Calculated properties

| Compound | Space group | System | Theory | Remark | Result | measured |
|---|---|---|---|---|---|---|
| BaCuGe (barium copper germanide) | P6₃/mmc | - | r²SCAN+rVV10 | - | crystal density 5.93 g/cm³; energy relative to the most stable decomposition products 82 meV per atom; atomisation energy per atom 3.89 eV/atom; N(E_F) 0.69 per eV per atom | - |
| B19 AuCd (011) | Pmma | - | DFT (PBE) | - | specific surface energy 0.6 J m-2 | - |
| F–Si(O)(O)–O–Si–SH surface dimer (ε = +0.5%) | - | - | Quantum ESPRESSO (PBE, equivalent core) | - | core-level shift (CLS) of O 1s -0.06 eV; Si 2p CLS (right atom) 1.53 eV | - |
| AuGa | Pnma | - | DFT (r2SCAN) | - | average volume per atom 18 Å3/atom | volume 17.14 Å³/atom (diffraction) |
| tetragonal Na3SbS4 | P-421c | - | hybrid DFT (HSE06) | - | computed E_g 3.1 eV | - |
| intermetallic AcIn | Pm-3m | - | r²SCAN+rVV10 | - | total magnetic moment per atom 0.0 Bohr magnetons per atom | - |
| Na2Ti8Os5Rh4 | I4/mmm | - | r²SCAN+rVV10 | - | computed E_g 0.0 eV | - |
| OsPtSi (osmium platinum silicide) | Pnma | (211) face | DFT (r2SCAN) | - | specific surface energy 2.2 J m-2 | - |
| Cu6GaAl | P4/mmm | - | DFT (r2SCAN) | - | total magnetic moment per atom 0.0 Bohr magnetons per atom | - |
| MoSe₂ (molybdenum selenide) | P-62c | - | optB86b-vdW | - | sliding barrier ΔE_slide 0.24 meV Å⁻²; interlayer slip barrier (harder-to-shear interface if there are two) 0.24 meV Å⁻² | - |
| GaSe grown in a hydrogen ambient (10^−2.5 bar, 900 °C, anion share 0.75) with Cd at a doping level of 10^17.56 cm⁻³ | - | - | VASP (PBEsol) | - | log10 of the hole concentration in cm⁻³ 16.66; log10 of the compensating charge density in cm⁻³ 17.48; chemical potential excess over saturation -0.348 eV | - |
| ScTe₂ (scandium telluride) | P-3m1 | - | r²SCAN+D4 | - | E_f -1.0 eV/atom | - |
| MoTe2, doped with 10^19.7 cm⁻³ Nb, grown at 800 °C with anion share 1 | - | - | HSE06 defect energies with mass action | - | log10 of the hole concentration in cm⁻³ 19.12; chemical potential excess over saturation -0.291 eV | - |
| crystal of silicon grown at 1200 °C with boron impurities at a density of 10^19.4 cm⁻³ | - | - | VASP (PBEsol with hybrid band edges) | - | log10 of the hole concentration in cm⁻³ 19.40; E_A − E_V 0.0274 eV; common logarithm of the solubility per cubic centimeter 19.95; chemical potential excess over saturation -0.278 eV | - |
| Ta–V_O–La complex (threefold O site) in HfO₂ at Δμ(O) = −2.5 eV | - | - | VASP (PBEsol, Makov-Payne) | - | thermal depth of the first trapped electron 1.46 eV; first-electron lattice relaxation energy E_rel 1.09 eV; effective correlation energy U 0.323 eV; E_bind 1.07 eV | - |
| beta-GaO(OH) | - | - | DFT (r2SCAN) | without LO-TO splitting | top zone-centre optical mode 2801 1/cm | - |
| ZnSnF₆ (zinc tin fluoride) | R-3 | - | hybrid DFT (HSE06) | - | computed lowest direct bandgap 6.35 eV; crystal density 4.25 g/cm³ | - |
| Ge(111) surface with 2/3 ML of As and 1/3 ML of P at a strain of +0.7% | - | - | DFT (PBEsol) | counted from the hydrogen-terminated face | induced surface stress Δσ_s 2.94 N/m | - |
| Ti₂W₂Al₂C₅ (titanium tungsten aluminum carbide) | P-6m2 | - | DFT (PBEsol) | - | average volume per atom 11 Å3/atom | - |
| intermetallic CsPd₂Ag (0001) | R-3m | - | DFT (r2SCAN) | - | specific surface energy 0.4 J m-2 | - |
| GaZrS₂ (gallium zirconium sulfide) | R-3m | - | r²SCAN+rVV10 | - | total magnetic moment per atom 0.0 Bohr magnetons per atom | - |
| Ga₂SbP | I-42d | gap: HSE06, wavelength: 589, thickness: 500 | an independent-particle absorption spectrum (r²SCAN+rVV10, shifted to HSE06's gap) | - | computed energy of the absorption threshold above the fundamental gap 0.22 eV; refractive index at a wavelength of 589 nm 4.01; birefringence at a wavelength of 589 nm 0.005 | - |
| Rb2Ti2As2H | I4/mmm | (001) surface | r²SCAN+rVV10 | - | specific surface energy 0.1 J m-2 | - |
| NaHf4Rh3Au2 | P4/mmm | (001) surface, another cut | DFT (r2SCAN) | - | specific surface energy 0.8 J m-2 | - |
| HF/trifluoroacetic acid at 230 °C and 10000 Pa | - | - | PySCF (B3LYP, small basis) | the pressure is the additive's, beside 1,000 Pa of HF | E_saddle (helper, nitride) -0.44 eV; fractional contribution of the additive to the nitride etch rate 0.95; base-10 logarithm of the etch rate of the nitride in nm/min -1.11; log₁₀ S (selectivity for nitride) 3.24 | - |
| Cu(111) at −1% strain, 150 °C, 10000 Pa | - | - | Our DFT code (PBE) | counted from water less hydrogen | energy of oxygen in the adsorbed state 1.02 eV | - |
| intermetallic Mg₅Pd₆Au₂ | I4/mmm | - | a learned potential, on a structure that the potential relaxed and DFT didn't | - | MLIP-relaxed volume (no DFT relaxation) 15.45 Å3/atom; ΔE_f with both energy and relaxation from an ML potential instead of DFT -0.613 eV/atom; ML-potential decomposition energy (negative if stable, structure relaxed by the potential and not by DFT) 59 meV per atom | - |
| lithium-doped SnS containing 50 mol% SnSe, with a dopant concentration of 10^19.6 cm⁻³, grown at 450 °C and anion share 1 | - | - | Our DFT code (r²SCAN) | in holes, at the solubility limit | log10 doping limit (cm⁻³) 20.26 | - |
| Ca in GaN | - | - | VASP (PBE+U) | - | energy level above the valence-band maximum (VBM) 0.6873 eV; base-10 logarithm of the hole capture coefficient -5.40 cm³/s; DLTS peak temp. 289 K; PL energy 2.15 eV | - |
| Cs₂SnO₂ (cesium tin oxide) | P2₁/c | - | r²SCAN+rVV10 | - | average volume per atom 27 Å3/atom | - |
| CuTcO4 | P-43m | - | DFT (r2SCAN) | - | crystal density 4.86 g/cm³; energy relative to the most stable decomposition products 33 meV per atom; atomisation energy per atom 4.84 eV/atom | - |
| LiIrSe₂ (lithium iridium selenide) | P-3m1 | face: (0 0 1) | r²SCAN+rVV10 | - | A({0001})/A_total from the Wulff construction 24 % | - |